compound & space group & case & functional & result & experiment \\
\hline
layered LiCoO2 & - & temperature: 300 & r2SCAN+U & c-axis lattice thermal conductivity at 300 K from the Boltzmann transport equation with r2SCAN+U 8.27 W/m-K & thermal conductivity 4 W/(m K) (polycrystal, 280 K, steady-state) \\
CuBe$_{2}$CoO$_{4}$ & P$\bar{3}$m1 & temperature: 300 & r2SCAN+U & c-axis lattice thermal conductivity at 300 K from the Boltzmann transport equation with r2SCAN+U 60.48 W/m-K & - \\
NiPt$_{2}$O$_{6}$ & C2/c & temperature: 300, grain: 50 & r2SCAN+U & c-axis lattice thermal conductivity at 300 K from the Boltzmann transport equation with r2SCAN+U 37.42 W/m-K; r2SCAN+U lattice thermal conductivity at 300 K for a grain size of 50 nm, normalized to the bulk value 21 % & - \\
Ag$_{3}$Cu$_{5}$O$_{4}$ & C2/m & temperature: 300 & r2SCAN+U & c-axis lattice thermal conductivity at 300 K from the Boltzmann transport equation with r2SCAN+U 1.15 W/m-K & - \\
normal spinel Mg$_{2}$TiO$_{4}$ & Fd$\bar{3}$m & temperature: 300 & r2SCAN+U & c-axis lattice thermal conductivity at 300 K from the Boltzmann transport equation with r2SCAN+U 28.50 W/m-K; r2SCAN+U isotope effect P = κ$_{pure}$/κ$_{nat}$ − 1 on the lattice thermal conductivity at 300 K 2.4 % & - \\
delafossite CuInO$_{2}$ & - & temperature: 300, grain: 50 & r2SCAN+U & c-axis lattice thermal conductivity at 300 K from the Boltzmann transport equation with r2SCAN+U 38.67 W/m-K; r2SCAN+U lattice thermal conductivity at 300 K for a grain size of 50 nm, normalized to the bulk value 34 % & - \\
CsCuO & P2$_{1}$/c & temperature: 300 & r2SCAN+U & c-axis lattice thermal conductivity at 300 K from the Boltzmann transport equation with r2SCAN+U 0.34 W/m-K & - \\
CuBO$_{2}$ & I$\bar{4}$2d & temperature: 300 & r2SCAN+U & c-axis lattice thermal conductivity at 300 K from the Boltzmann transport equation with r2SCAN+U 10.04 W/m-K & - \\